Computed values

We ran r²SCAN on Pt4GeSi3 [Pm] (-3.6% biaxial strain in the (100) plane) and found that its mean atomic volume is 15 Å³/atom.
We ran GGA-PBE on GaN [P63/mmc] and found that its mean atomic volume is 10 Å³/atom. As measured, GaN (P63mc) has a volume of 11.52 Å³/atom (diffraction).